At the PBEsol level, Cr3Mo3Si2 (R-3, no. 148) (at a pressure of 2.5 GPa) shows a volume of 12.7 Å3/atom.
According to PBEsol, Ir2HgGa (P42/mmc, no. 131) has an electronic density of states near the Fermi level (within about 0.4 eV) of 0.486 states/eV per atom.
According to PET-OMat-S (machine-learned potential), SmMnGe (P4/nmm) has an isotropic shear modulus μ (Hill approximation) of 42.13 GPa, an E_Hill of 106.3 GPa, a C11 of 122.8 GPa, a C12 of 52.97 GPa, a C13 of 53.11 GPa and a C33 of 106.0 GPa.
At the r²SCAN level, W2TiTa2C5 (R3m, no. 160) (remark: doubtful) shows an electronic density of states near the Fermi level (within about 0.2 eV) of 0.350 states/eV per atom.
At the EV93 level, K2AgAuSe2 (C2/m, no. 12) (in the unit cell of K2AgAuS2) shows a calculated electronic band gap of 2.36 eV.
According to r²SCAN, Pb2CdSnTe4 (R3m, no. 160) has a volume of 32.5 Å3/atom.
According to PBEsol, Re3Pd5 (P2/m, no. 10) (in the unit cell of Mn3Pd5) has an avg. NN distance rNN of 2.662 angstrom and a ⟨d⟩ from the Re site to its 12 NNs of 2.710 angstrom.
At the HSE06+D3 level, CH4N2Se (Pmc21) (+1.8% shear strain between [100] and [001]) shows an avg. NN distance rNN of 1.160 angstrom, a shortest H–neighbor distance in the first coordination shell of 1.012 angstrom and a longest H–neighbour distance in the first coordination sphere of 1.017 angstrom.
At the r²SCAN level, Ti6Y2N (P-3m1, no. 164) (at a pressure of 1.5 GPa) shows a volume of 18.6 Å3/atom.
In experiments on AgAlS2 (I-42d), the band gap is 3.13 eV (single crystal, room-temperature gap). According to r2SCANh, AgAlS2 (silver aluminum sulfide) (P-4m2, no. 115) has a calculated electronic band gap of 2.71 eV.
At the SevenNet-0 (machine-learned potential) level, CuMn2InTe4 (I-42m, no. 121) shows a bulk modulus B of 43 GPa.
According to PBEsol, V2Cu5Pd (P-4m2, no. 115) has a calculated electronic band gap of 0.00 eV.
According to PET-OMat-S (machine-learned potential), PtNi5Si6 (Pmm2, no. 25) (remark: doubtful) has an isotropic shear modulus μ (Hill approximation) of 50.45 GPa, an E_Hill of 137.9 GPa, a ν (Hill average) of 0.367, an isotropic aggregate VP of 5.667 km/s, a speed of sound (shear waves, polycrystal) of 2.600 km/s and a θD from the mean sound velocity of 379.1 K.
In experiments on Ne (Fm-3m), the exciton binding is 4.22 eV (by optical transmission, on a film). According to HSE06+BSE, Ne (Fm-3m) (remark: doubtful: the result may owe much to the strain of another method's geometry) has an EB of the lowest-lying direct exciton of 3.925 eV and a refractive index at 589 nm including excitonic effects of 1.163.
At the HSE06 level, FeCoPd4Pt10 (C2/m, no. 12) (remark: doubtful: it includes the strain energy of another functional's geometry) shows an enthalpy of formation of -0.16 eV atom⁻¹.
According to MACE-MPA-0 (machine-learned potential), FeCu (P4/mmm, no. 123) has a volume of 12.0 Å3/atom.
According to r²SCAN, SbBi3 (Im-3m, no. 229) has an optical reflectivity at a wavelength of 589 nm of 97.01 %, a 589 nm refractive index of 0.233, an optical extinction coefficient at a wavelength of 589 nm of 5.447, a 193 nm refractive index of 2.095 and an optical extinction coefficient at a wavelength of 193 nm of 2.019.
According to HSEsol, Nb7W (I4/mmm, no. 139) has a volume of 17.1 Å3/atom.
According to r²SCAN, Ni8As2P (C2/m, no. 12) has an enthalpy of formation of -0.27 eV atom⁻¹.
At the LAK level, Sr4Al2Ge2AsP (Pm) shows a calculated electronic band gap of 0.48 eV.
According to r²SCAN, Pd8Si2Bi (C2/m, no. 12) has an enthalpy of formation of -0.51 eV atom⁻¹.
At the PBEsol level, TiNb3B4 (Pmm2, no. 25) shows an enthalpy of formation of -0.87 eV atom⁻¹.
According to M05-2X, FrKMnF5 (Pmmm, no. 47) (applied [001]–[100] shear of +5.4%) has a maximum atom-resolved spin moment of 3.738 Bohr magnetons.
According to rVV10, C17Fe5PdO16 (P-1, no. 2) has a lowest q = 0 optical phonon frequency ν_opt (minus sign if imaginary) of 20.05 1/cm.
At the BEEF-vdW level, NbVN (P4/nmm, no. 129) (remark: doubtful) shows a C11 of 462.2 GPa.
According to PBEsol0, In2GaBN4 (I-42m, no. 121) has a calculated smallest direct gap of 2.458 eV.
According to LDA, C8H6I4 (P-1, no. 2) (at a pressure of 1.5 GPa) (remark: doubtful) has an average electron effective mass of 3.02 m₀.
According to r²SCAN, HfZrTaSe6 (R3, no. 146) (remark: doubtful: it includes the strain energy of another functional's geometry) has an enthalpy of formation of -1.31 eV atom⁻¹.
At the HSE06 level, Ag2FeCuAs2O8 (P-4, no. 81) (remark: doubtful: it relaxed to a cell whose proportions differ from the given one's by over 8%) shows a maximum atom-resolved spin moment of 3.539 Bohr magnetons.
At the AM05 level, MgZr3Ir2NiGa2 (Amm2) shows an electronic density of states near the Fermi level (within about 0.2 eV) of 0.592 states/eV per atom.
At the PBEsol level, IrPtAg2Al4 (P4mm, no. 99) shows a lowest q = 0 optical phonon frequency ν_opt (minus sign if imaginary) of 42.93 1/cm.
According to optB88-vdW+SOC, NiPd2Fe (P4/mmm, no. 123) has an electronic density of states near the Fermi level (within about 0.2 eV) of 0.911 states/eV per atom, a maximum atom-resolved spin moment of 3.092 Bohr magnetons and a magnitude of the largest atomic orbital magnetic moment of 0.072 Bohr magnetons.